Computed values

MoO3 (space group Cmcm), +1% uniaxial strain along [100] | r2SCAN+rVV10 | lattice constant a 3.787 Å | lattice constant b 13.95 Å | lattice constant c 3.727 Å | density 4.859 g/cm³ | mean distance to the nearest neighbour 1.796 Å | shortest distance from O to its first shell of neighbours 1.669 Å [lab value: unstrained MoO3 (rhombic, Pnma): density 4.7 g/cm³]
Te2Se (space group R3m) | HSE06+D3 | lattice constant a 4.038 Å | lattice constant c 19.58 Å | density 6.021 g/cm³ | mean distance to the nearest neighbour 2.868 Å | shortest distance from Se to its first shell of neighbours 2.814 Å | longest distance from Se to its first shell of neighbours 2.814 Å
La2PbI2 (space group R-3m), -1% equibiaxial strain in (001) | HSE06+D3 | lattice constant a 4.607 Å | lattice constant c 32.99 Å | density 6.070 g/cm³ | mean distance to the nearest neighbour 3.252 Å | shortest distance from La to its first shell of neighbours 3.216 Å | longest distance from La to its first shell of neighbours 3.307 Å
Fe2IrRh3Pt3 (space group Cm) | PBEsol (remark: not the ground state) | lattice constant a 8.440 Å | lattice constant b 3.821 Å | lattice constant c 8.035 Å | density 16.14 g/cm³ | mean distance to the nearest neighbour 2.638 Å | β of the conventional cell 108.0 °
As2S3 (space group P-1), uniaxially strained by +1% along [010] | HSE06+D3 | lattice constant a 5.774 Å | lattice constant b 8.941 Å | lattice constant c 10.62 Å | density 3.161 g/cm³ | mean distance to the nearest neighbour 2.251 Å | shortest distance from S to its first shell of neighbours 2.244 Å [lab value: As2S3 (P-1): a = 5.758, b = 8.717, c = 10.268 Å (single crystal, single-crystal X-ray diffraction, on the paper's own axes); unstrained As2S3 (orpiment, P21/c): density 3.49 g/cm³ (specific gravity)]
C10H18Br2N4S2Sn (space group P-1), uniaxially strained by +2.4% along [010] | r2SCAN+D3(BJ) (remark: doubtful: the cells may differ in a second way, such as a distortion that only some of them made, so their differences needn't come from the stated change) | lattice constant a 6.890 Å | lattice constant c 8.633 Å | density 2.129 g/cm³ | shortest distance from Br to its first shell of neighbours 2.351 Å | longest distance from Br to its first shell of neighbours 2.351 Å | mean transverse strain -0.535 % [lab value: C10H18Br2N4S2Sn (P-1): a = 8.641, b = 7.236, c = 7.337 Å (293 K, X-ray diffraction, on the paper's own axes)]
C8H10N2O6 (space group P1), uniaxially strained by +2.4% along [100] | r2SCAN+D3(BJ) | lattice constant a 4.946 Å | lattice constant b 5.262 Å | lattice constant c 9.392 Å | density 1.630 g/cm³ | mean distance to the nearest neighbour 1.101 Å | shortest distance from H to its first shell of neighbours 0.978 Å [lab value: C8H10N2O6 (P1): a = 4.918, b = 5.49, c = 9.532 Å (293 K, X-ray diffraction, on the paper's own axes)]
Fe13Ge3 (space group Pm-3m) | PBEsol | lattice constant a 5.627 Å | density 8.798 g/cm³ | mean distance to the nearest neighbour 2.425 Å | shortest distance from Fe to its first shell of neighbours 2.414 Å | longest distance from Fe to its first shell of neighbours 2.459 Å [lab value: a = 5.763 Å]
Ba2CuO3 (space group Immm), uniaxially strained by +1.2% along [010] | r²SCAN | lattice constant a 3.784 Å | lattice constant b 4.165 Å | lattice constant c 13.03 Å | density 6.246 g/cm³ | mean distance to the nearest neighbour 2.197 Å | shortest distance from Cu to its first shell of neighbours 1.914 Å
pyrochlore NaTaO3 | PBEsol | lattice constant a 10.41 Å | density 5.926 g/cm³ | mean distance to the nearest neighbour 2.109 Å | shortest distance from Ta to another atom 1.978 Å [lab value: NaTaO3 (perovskite type, Pnma): density 7.119 g/cm³ (X-ray cell volume)]
Ta3W13 (space group Amm2), uniaxially strained by +1% along [010] | r²SCAN | lattice constant a 6.367 Å | lattice constant b 9.123 Å | lattice constant c 9.010 Å | density 18.61 g/cm³ | mean distance to the nearest neighbour 2.748 Å | shortest distance from W to its first shell of neighbours 2.724 Å
La2Mo2C3 (space group C2/m), +1.5% equibiaxial strain in (100) | r²SCAN | lattice constant a 12.35 Å | lattice constant b 3.534 Å | lattice constant c 6.096 Å | density 7.130 g/cm³ | mean distance to the nearest neighbour 2.225 Å | shortest distance from La to its first shell of neighbours 2.598 Å
YPdAu4 (space group R3m) | r²SCAN | lattice constant a 5.436 Å | lattice constant c 13.33 Å | density 14.36 g/cm³ | mean distance to the nearest neighbour 2.864 Å | shortest distance from Au to another atom 2.711 Å
K3TeO3F3 (space group R3), -3% equibiaxial strain in (0001) | HSE06 | lattice constant a 6.103 Å | lattice constant c 15.95 Å | density 3.389 g/cm³ | mean distance to the nearest neighbour 2.129 Å | shortest distance from F to its first shell of neighbours 2.011 Å | longest distance from F to its first shell of neighbours 2.011 Å
Rh2CoPtAl4 (space group R-3m) | r²SCAN | lattice constant a 4.208 Å | lattice constant c 20.64 Å | density 8.939 g/cm³ | mean distance to the nearest neighbour 2.526 Å
Ag4SF2 (space group I4/mmm) | HSE06+D3 | lattice constant a 4.812 Å | lattice constant c 11.85 Å | density 6.071 g/cm³ | mean distance to the nearest neighbour 2.199 Å